Computed values

Calculations on Li2LaCd (#225) with RPBE+D3 yield a lowest zone-centre optic mode frequency (negative when imaginary) of 76.36 1/cm.

Calculations on Co2GaAl (#123) (+1% axial strain in the [110] direction) with DFT-PBEsol yield a lowest zone-centre optic mode frequency (negative when imaginary) of 189.7 1/cm.

With DFT-PBEsol, we obtain for InAlO3 (R32) a lowest zone-centre optic mode frequency (negative when imaginary) of 143.4 1/cm.

With DFT-r2SCAN, we obtain for Na2PtO2 (#71) a lowest zone-centre optic mode frequency (negative when imaginary) of 138.5 1/cm, a mean electronic dielectric constant ε∞ of 4.152 and an isotropically averaged refractive index n(λ → ∞) of 2.038.

Calculations on B2PN (P-4m2) (at 2 GPa) with DFT-PBE yield a lowest zone-centre optic mode frequency (negative when imaginary) of 411.5 1/cm.

Calculations on CuInAl (#216) (lattice fixed to that of AuInAl) with DFT-PBE yield a lowest zone-centre optic mode frequency (negative when imaginary) of 128.2 1/cm.

Calculations on Ta4HfNbC2N4 (#156) with MACE-MPA-0 (machine-learned potential) yield a lowest zone-centre optic mode frequency (negative when imaginary) of 43.83 1/cm.

With PET-OMat-S (machine-learned potential), we obtain for YZn3C2 (#191) a lowest zone-centre optic mode frequency (negative when imaginary) of -294.7 1/cm.

Calculations on γ-TiAl (#123) (lattice fixed to that of TiGa) with WC yield a lowest zone-centre optic mode frequency (negative when imaginary) of 290.7 1/cm.

Calculations on CsCl-type CaTl (shear strain of +2.25% between the [001] and [110] directions) with DFT-r2SCAN yield a lowest zone-centre optic mode frequency (negative when imaginary) of 124.6 1/cm.

With DFT-PBE, we obtain for HfSnSi2O8 (#119) (shear strain of +4.5% between the [100] and [001] directions) a lowest zone-centre optic mode frequency (negative when imaginary) of 127.0 1/cm, a mean electronic dielectric constant ε∞ of 3.980 and an isotropically averaged refractive index n(λ → ∞) of 1.995.

With PET-OMat-S (machine-learned potential), we obtain for YAlAs2 (#123) a lowest zone-centre optic mode frequency (negative when imaginary) of -62.82 1/cm.

Calculations on ZrSi5N8 (#6) with PET-OMAD-S (machine-learned potential) yield a lowest zone-centre optic mode frequency (negative when imaginary) of 28.36 1/cm.

With DFT (LDA), we obtain for GaAlN2 (#156) a lowest zone-centre optic mode frequency (negative when imaginary) of 184.0 1/cm, a mean electronic dielectric constant ε∞ of 5.005, an isotropically averaged refractive index n(λ → ∞) of 2.237 and a double refraction (ne − no) of 0.036. Measurements on Al0.5Ga0.5N (alloy, P63mc) find an electronic permittivity of 4.4 (film, in the basal plane, infrared ellipsometry).

Calculations on MnFePd2 (#123) with PET-OMat-S (machine-learned potential) (remark: not the ground state) yield a lowest zone-centre optic mode frequency (negative when imaginary) of 112.5 1/cm.

Calculations on Si3Ge8C (#6) with PET-OMat-S (machine-learned potential) yield a lowest zone-centre optic mode frequency (negative when imaginary) of 52.99 1/cm.